First-principles data

Q: What does PBE0@PBE give for Zn$_{2}$CdMg$_{3}$O$_{6}$ (Cm) (-2% biaxial strain in the (001) plane)?
A: The computed lowest direct band-gap energy E$_{dir}$ is 3.651 eV.

Task: estimate the DFT-PBEsol result for cubic BaZrO3 (Pm-3m) (+1.5% shear strain between [001] and [110]).
Answer: computed lowest direct band-gap energy E$_{dir}$ 3.279 eV
Measurements on unstrained BaZrO3 (cubic perovskite, Pm-3m) find a smallest direct gap of 4.89 eV (UV-visible transmittance).

Q: What does DFT-HSE06 give for Al$_{7}$As$_{4}$Sb$_{3}$ (R3m)?
A: The computed lowest direct band-gap energy E$_{dir}$ is 1.252 eV.

Task: estimate the DFT (LDA) result for ordered AlP$_{0.5}$Sb$_{0.5}$ (R3m) (+1% biaxial strain in the (0001) plane, other dimensions held).
Answer: computed lowest direct band-gap energy E$_{dir}$ 0.210 eV

Q: What does HSEsol give for SnCdCu$_{2}$O$_{4}$ (C2/m)?
A: The computed lowest direct band-gap energy E$_{dir}$ is 1.757 eV.

Task: estimate the PBEsol0 result for LiAlCl4 (P-42c).
Answer: computed lowest direct band-gap energy E$_{dir}$ 7.902 eV

Q: What does AM05 give for ideal β-cristobalite GeO2 (Fd-3m) (-2% biaxial strain in the (110) plane)?
A: The computed lowest direct band-gap energy E$_{dir}$ is 2.291 eV.
In the lab, unstrained GeO2 (rutile, P42/mnm) shows a band gap of 4.6 eV.

Q: What does TASK give for Sc$_{3}$C$_{2}$Br (P$\bar{3}$m1)?
A: The computed lowest direct band-gap energy E$_{dir}$ is 1.214 eV.

Q: What does GW (G₀W₀@PBE) give for Li$_{5}$PS$_{4}$Cl$_{2}$ (Amm2)?
A: The computed lowest direct band-gap energy E$_{dir}$ is 4.752 eV.

Q: What does GW (G₀W₀@PBE) give for stishovite (SiO2) (P42/mnm) (at 2 GPa)?
A: The computed lowest direct band-gap energy E$_{dir}$ is 7.985 eV.
In the lab, SiO2 (P42/mnm) at ambient pressure shows an optical gap of 8.75 eV (single crystal, 290 K, optical absorption threshold).

Q: What does revTPSS give for ilmenite-type lithium tantalate?
A: The computed lowest direct band-gap energy E$_{dir}$ is 4.578 eV.
Experiment gives LiTaO3 (R3c) a smallest direct gap of 4.9 eV (298 K).

Q: What does LDA+U give for Ti$_{2}$CO$_{2}$ (I$\bar{4}$m2)?
A: The computed lowest direct band-gap energy E$_{dir}$ is 1.018 eV.

Task: estimate the PW91 result for ZrPbO$_{2}$Se (P4/mmm) (at 7.5 GPa).
Answer: computed lowest direct band-gap energy E$_{dir}$ 1.028 eV

Task: estimate the HSE06@PBE result for Ruddlesden-Popper Sr2HfO4 (I4/mmm).
Answer: computed lowest direct band-gap energy E$_{dir}$ 5.667 eV

Q: What does DFT-HSE06 give for CdCs$_{3}$Br$_{5}$ (I4/mcm) (on the lattice of Cs3ZnBr5)?
A: The computed lowest direct band-gap energy E$_{dir}$ is 4.376 eV.

Task: estimate the DFT (LDA) result for CuNa$_{3}$O$_{3}$ (P4$_{2}$/mnm) (+0.75% biaxial strain in the (110) plane).
Answer: computed lowest direct band-gap energy E$_{dir}$ 1.134 eV

Task: estimate the GW (G₀W₀@PBE) result for indium sulphide (R$\bar{3}$m).
Answer: computed lowest direct band-gap energy E$_{dir}$ 1.593 eV
Experimentally, In2S3 (β, I41/amd) has a smallest direct gap of 2.03 eV (300 K, optical).

Q: What does GFN1-xTB (tight binding) give for Si5GeN8 (Pm)?
A: The computed lowest direct band-gap energy E$_{dir}$ is 4.119 eV.

Q: What does DFT (LDA) give for ordered Sc$_{0.75}$Al$_{0.25}$N (Pm) (+2% uniaxial strain along [100])?
A: The computed lowest direct band-gap energy E$_{dir}$ is 1.768 eV.

Q: What does LAK give for Sr2HfSnO6 (P4/mmm)?
A: The computed lowest direct band-gap energy E$_{dir}$ is 3.990 eV.

Task: estimate the DFT-HSE06 result for an ultrathin sheet of ordered W$_{0.5}$Mo$_{0.5}$S$_{2}$.
Answer: computed lowest direct band-gap energy E$_{dir}$ 2.264 eV

Q: What does GW (G₀W₀@PBE) give for silicon diselenide (P3$_{1}$21)?
A: The computed lowest direct band-gap energy E$_{dir}$ is 2.545 eV.

Q: What does LAK give for fluorite-type stannic oxide?
A: The computed lowest direct band-gap energy E$_{dir}$ is 2.391 eV.
As measured, SnO2 (rutile, P42/mnm) has a band gap of 3.7 eV.

Q: What does GW (G₀W₀@LDA) give for W2SeTe3 (P3m1) (-1.6% biaxial strain in the (0001) plane)?
A: The computed lowest direct band-gap energy E$_{dir}$ is 1.423 eV.

Q: What does HSE06@PBE give for ordered KCl$_{0.5}$Br$_{0.5}$ (R$\bar{3}$m) (+0.5% biaxial strain in the (0001) plane)?
A: The computed lowest direct band-gap energy E$_{dir}$ is 5.710 eV.

Task: estimate the HSE06@PBE result for ordered Ge$_{1.5}$Si$_{1.5}$N$_{4}$ (Cc).
Answer: computed lowest direct band-gap energy E$_{dir}$ 4.650 eV

Task: estimate the DFT-r2SCAN result for wolframite-type ScTaO4 (P2/c) (+3% uniaxial strain along [001], other dimensions held).
Answer: computed lowest direct band-gap energy E$_{dir}$ 4.372 eV

Q: What does PBE+D3(BJ) give for AlB$_{3}$N$_{4}$ (Pmm2)?
A: The computed lowest direct band-gap energy E$_{dir}$ is 2.742 eV.

Q: What does DFT-r2SCAN give for rhombohedral BiFeO3 (R3c) (at 1.5 GPa)?
A: The computed lowest direct band-gap energy E$_{dir}$ is 1.902 eV.

Q: What does HSE06@PBE give for an ultrathin sheet of GST124 (+1% uniaxial strain along a shortest lattice vector)?
A: The computed lowest direct band-gap energy E$_{dir}$ is 1.187 eV.

Task: estimate the AM05 result for ordered W$_{0.5}$Mo$_{0.5}$O$_{3}$ (P4/n).
Answer: computed lowest direct band-gap energy E$_{dir}$ 0.507 eV

Q: What does DFT-PBE give for HfZrO4 (Pc) (at 12 GPa)?
A: The computed lowest direct band-gap energy E$_{dir}$ is 4.419 eV.